DFT results

crystal & symmetry & case & experiment & theory & average volume per atom [Å3/atom] \\
\hline
Ge5Si & P21 & - & - & GFN1-xTB (tight binding) & 22.0 \\
Ag2ZnIn & Cmmm & - & - & GGA-PBEsol & 17.4 \\
neodymium copper germanide NdCu2Ge2 & I4/mmm, No. 139 & - & - & HSE & 17.6 \\
RuCoNiAl3 intermetallic & P3m1, No. 156 & - & - & r²SCAN & 12.1 \\
ordered Hg0.25Cd0.25Zn0.5Te & P-4m2, No. 115 & - & - & PET-OMat-S (machine-learned potential) & 32.9 \\
NbVMo2 intermetallic & Fm-3m, No. 225 & - & - & GGA-PBEsol & 15.2 \\
Ba2InO3Br & P4/nmm & - & - & r²SCAN & 20.2 \\
FePt2Rh & I-4m2 & at 4 GPa & - & r²SCAN & 14.1 \\
AgSbO3 & C2/m & - & AgSbO3 (Fd-3m): volume 13.44 Å³/atom (298 K, diffraction) & r²SCAN & 14.1 \\
Ni3C & R-3c & - & - & rev-vdW-DF2 & 9.7 \\
SiC & C2/m, No. 12 & - & SiC (R3m): volume 10.33 Å³/atom (diffraction) & DFT-LDA & 10.7 \\
stannite-type HgCu2GeTe4 & - & - & - & DFT-LDA & 27.4 \\
Zr4CN2 & I4/mmm & - & - & PET-OMat-S (machine-learned potential) & 14.2 \\
Tl2SBr5Cl & I4mm, No. 107 & - & - & LC-ωPBE & 29.8 \\
Ga3AlP2Bi2 & Amm2 & - & - & PET-OMat-S (machine-learned potential) & 26.7 \\
TaAu6Al & P4/mmm & - & - & r²SCAN & 17.4 \\